Simulation summary

## monoclinic AsSe [P21/c], at 6 GPa
HSE06+D3(BJ) results
theoretical Eg (direct): 1.477 eV

## MgSnBi2 [P4/mmm]
DFT-PBEsol results
remark: doubtful
DOS near EF (about ±0.2 eV): 0.525 states/eV per atom
Fermi velocity averaged over the Fermi surface: 7.792 10⁵ m/s

## orthorhombic Cd3HgSe4 [Pmm2]
Stillinger-Weber (force field) results
mean atomic volume: 28 Å3/atom

## monoclinic Y4SeTe5 [C2/m], +1.2% biaxial strain in the (010) plane
DFT-HSE06 results
theoretical band-gap energy: 0.4 eV

## rhombohedral Fe2Co2In [R-3m]
DFT-r2SCAN results
polycrystalline longitudinal sound velocity: 5.338 km/s
polycrystalline transverse sound velocity: 2.885 km/s
Debye temperature from elastic constants: 406.7 K

## double perovskite Sr2AlTaO6 [Fm-3m], +2% uniaxial strain along [110]
DFT-HSE06 results
absorption edge at α = 10 μm⁻¹: 5.484 eV
reflectivity at 589 nm: 11.62 %
index of refraction at 589 nm: 2.034
589 nm extinction coefficient: 0.000
index of refraction at 193 nm: 2.219
193 nm extinction coefficient: 1.641

## tetragonal MnRu5Ga4 [P4/mmm], on the lattice of MnCo5Ga4
BEEF-vdW results
magnetic moment per atom: 0.2 μB/atom

## monoclinic Ta2Nb2Cr6CoNi [P2/m]
SCAN+rVV10 results
theoretical band-gap energy: 0.0 eV

## Sn2HfH8 [C2/m]
rev-vdW-DF2 results
mean atomic volume: 11 Å3/atom

## monoclinic La4Zr3TiBi2Sb2 [C2]
r2SCAN+D3(BJ)-ATM results
DOS near EF (about ±0.4 eV): 0.854 states/eV per atom
spin polarization near the Fermi level: -23.65 %
maximum local spin moment: 1.634 Bohr magnetons

## tetragonal Fe2AgSe2 [I4/mmm], on the lattice of Fe2TlSe2
PBEsol+DMFT results
max. long-lived d moment (PM state): 2.461 Bohr magnetons
max. d-shell μ_inst: 2.721 Bohr magnetons

## C16H11ClO [P1], -0.5% biaxial strain in the (001) plane
r2SCAN+D3(BJ) results
mean atomic volume: 10 Å3/atom
measured: unstrained C16H11ClO (P1): volume 10.22 Å³/atom (100 K, diffraction)